We ran vdW-DF2 on BC8 elemental silicon ((001)-plane biaxial strain: -0.8%) and found that its computed band gap is 0.00 eV. As measured, unstrained Si (Ia-3) has a band gap of 0.03 eV (far-infrared transmission).
When cadmium carbodiimide (R3̄m, No. 166) is calculated with HSE06, the volume is 13.4 Å³/atom. When it is measured, the volume is 13.10 Å³/atom (diffraction).
When CaPbTi₂O₆ (Amm2, No. 38) is calculated with HSE06, the computed band gap is 3.62 eV.
When magnesium carbodiimide (P6₃/mmc, No. 194) is calculated with MACE-MPA-0 (machine-learned potential), the volume is 11.5 Å³/atom.
When TiCo2Al3 (P4/mmm) is calculated with HSE06, the volume is 12.7 Å³/atom.
We ran SCAN+rVV10 on Sn₃As₂P (C2/m, No. 12) and found that its formation energy is 0.00 eV/atom.
We ran TM on Ta4CO3 (Pm-3m) (remark: doubtful: the cell and its end members may not have kept one structure) and found that its energy of mixing from TaC and TaO in the Fm-3m structure is -35.65 meV/atom.
We ran r2SCAN+D3(BJ) on NS₂O (P1̄, No. 2) (4 GPa) and found that its volume is 15.2 Å³/atom.